First-principles data

Calculations on InAlS₃ (R32) with PBEsol yield an average electron effective mass of 0.13 m_0.

Calculations on TlBiSTe (R3m) with LDA (remark: without LO-TO splitting) yield a highest phonon wavenumber at q = 0 (without LO–TO splitting) of 173 cm⁻¹.

Calculations on NaSbN2 (R-3m) with GLLB-SC yield a calculated E_g (direct) of 3.539 eV.

Calculations on hexagonal K₃Bi (P6₃/mmc) with PET-OMAD-S (machine-learned potential) yield an isotropic shear modulus μ (Hill approximation) of 6.23 GPa, a modulus of elasticity (Hill average) of 15.62 GPa, a C11 of 21.11 GPa, a C12 of 8.52 GPa, a C13 of 3.00 GPa and a C33 of 23.49 GPa.

Calculations on Fr₂Na₃I₅ (C2/m) with PBEsol yield a formation enthalpy of -1.49 eV atom⁻¹.

Calculations on LiCu₂VSeS₃ (Cm) with HSE06 yield an average nearest-neighbor distance around Se (CN = 4) of 2.441 Å and an average nearest-neighbor distance around S (CN = 4) of 2.305 Å.

With HSE06, we obtain for CdB₂SiO₆ (R3̄) a calculated E_g (direct) of 6.382 eV.

Calculations on Ir₂PdCd₃ (Cmmm) with PBEsol (remark: without LO-TO splitting) yield a highest phonon wavenumber at q = 0 (without LO–TO splitting) of 198 cm⁻¹.

With HSE06, we obtain for Ba₂CdGa₂O₆ (C2/m) an average electron effective mass of 0.36 m_0.

With HSE06, we obtain for Ba₄SiGeO₈ (Pmn2₁) (16 GPa) a calculated E_g (direct) of 6.814 eV.

Calculations on FrFeF₆ (R3̄) with r2SCAN yield a lowest optical phonon frequency at Γ (imaginary shown as negative) of 61.46 cm⁻¹.

With PBEsol, we obtain for HgMgSe₂ (Pmc2₁) (+3.6% equibiaxial strain in (001)) a cell volume per atom of 28.5 Å^3/atom.

With r2SCAN, we obtain for CaZn₃Ge (P4mm) a formation enthalpy of -0.33 eV atom⁻¹.

Calculations on CsHHfF6 (P1) with WC (remark: doubtful: it includes the strain energy of another functional's geometry) yield a formation enthalpy of -3.10 eV atom⁻¹.

Calculations on In2AlGaP2Sb2 (Pm) with r2SCAN yield a lowest optical phonon frequency at Γ (imaginary shown as negative) of 47.66 cm⁻¹.

Calculations on YScAl6 (P-6m2) with r²SCAN+SOC yield a cell volume per atom of 18.5 Å^3/atom.

With SCAN, we obtain for RbSr₂TaO₅ (Immm) a calculated energy gap of 3.83 eV.

Calculations on LuAuO₂ (P6₃/mmc) with SevenNet-l3i5 (machine-learned potential) yield a B_0 of 121 GPa.

Calculations on Ta₂CN (P3̄m1) with SevenNet-l3i5 (machine-learned potential) yield a cell volume per atom of 11.3 Å^3/atom.

Calculations on BaSnWO₆ (P312) (with the lattice vectors of SrSnWO₆) with r2SCAN (remark: without LO-TO splitting) yield a highest phonon wavenumber at q = 0 (without LO–TO splitting) of 809 cm⁻¹.

Calculations on Rb₂KInBr₄ (P2/m) (uniaxial [001] strain of +2%, laterally clamped) with sX-LDA yield a calculated E_g (direct) of 3.553 eV.

Calculations on Cd3HgSSe3 (Pm) with r2SCAN yield a calculated energy gap of 0.65 eV.

With MACE-MPA-0 (machine-learned potential), we obtain for La₃N₂S (C2/m) a cell volume per atom of 20.8 Å^3/atom.

Calculations on 1T-NbSe₂ (P3̄m1) with HSE06+D3(BJ) yield a cell volume per atom of 19.9 Å^3/atom. In experiments on NbSe2 (P-6m2), the volume is 21.56 Å³/atom (diffraction).